DFT results

ordered In0.5Ga0.5Sb in Cm
functional: PBEsol
volume: 32 Å³/atom

Li2CdCl4 in Fd-3m
functional: PBE
volume: 22 Å³/atom

BiIn2SbTe6 in Cm
functional: PET-MAD-S 1.6+D3(BJ) (machine-learned potential)
volume: 32 Å³/atom

B1 calcium selenide
functional: r²SCAN
volume: 26 Å³/atom

Cd2MgSeTe2 in P3m1
functional: PET-OMAD-S (machine-learned potential)
volume: 32 Å³/atom

Pt2Sn3 in P63/mmc
functional: PBEsol
volume: 21 Å³/atom
experiment: volume 21.08 Å³/atom (diffraction)

HgZnSSe in R3m
functional: PBEsol
volume: 24 Å³/atom

potassium chloride (KCl) in Pm-3m
functional: LDA
volume: 24 Å³/atom
experiment: KCl (Fm-3m): volume 31.15 Å³/atom (diffraction)

Fe2CoAl in P4/mmm
functional: PBEsol
volume: 11 Å³/atom

Ru2PtNi in Pmmm
functional: optB88-vdW
volume: 14 Å³/atom

K2BiSbO6 in R3
functional: MACE-MPA-0 (machine-learned potential)
volume: 17 Å³/atom

Ti4TaSiGe6 in P2
functional: PET-OMat-S (machine-learned potential)
volume: 16 Å³/atom

In4GaSb5 in Cm
functional: PBE
volume: 35 Å³/atom

Hg4STe3 in Fmm2
functional: PET-OMat-S (machine-learned potential)
volume: 34 Å³/atom

TiIrO4 in Cmmm
functional: MACE-MPA-0 (machine-learned potential)
volume: 11 Å³/atom

copper gallium telluride (CuGaTe2) in R-3m
functional: PET-OMat-S (machine-learned potential)
volume: 23 Å³/atom

TaCo2Al in P4/mmm
functional: PBE
volume: 13 Å³/atom

NbSn2S3Se3 in P3m1
functional: PBE+D3(BJ)
volume: 22 Å³/atom

TiCrN2 in P-6
functional: PET-OMat-S (machine-learned potential)
volume: 10 Å³/atom

Fe in Fm-3m
functional: MEAM (force field)
volume: 11 Å³/atom
experiment: Fe (Im-3m): volume 11.73 Å³/atom (diffraction)

Mg2CdSnZn4O8 in P1
functional: PBE+D3
volume: 13 Å³/atom

CdCl2-type cobalt chloride
functional: r²SCAN+rVV10
volume: 21 Å³/atom
experiment: volume 21.09 Å³/atom (diffraction)

TiTaSi4 in F222
functional: PBEsol
volume: 14 Å³/atom

ordered Hf0.25Zr0.75O2 in Immm
functional: r²SCAN
volume: 13 Å³/atom

SnGeCSi5 in Amm2
functional: PET-OMat-S (machine-learned potential)
volume: 18 Å³/atom

GaAl5Sb6 in Pmm2
functional: PET-MAD-S 1.6 (machine-learned potential)
volume: 29 Å³/atom

ordered Ga0.75Al0.25As in P3m1
functional: PBE
volume: 24 Å³/atom

CrB-type YbSi
functional: PBEsol
volume: 22 Å³/atom

Pb3SSeTe in P3m1
functional: PET-OMAD-S (machine-learned potential)
volume: 29 Å³/atom

barium aluminum tantalate (Ba2AlTaO6) in Fm-3m
functional: PBEsol
volume: 13 Å³/atom

HgSbS2Cl in Pnma
functional: PBE
volume: 25 Å³/atom

In5GaAsSb5 in Cm
functional: r²SCAN
volume: 33 Å³/atom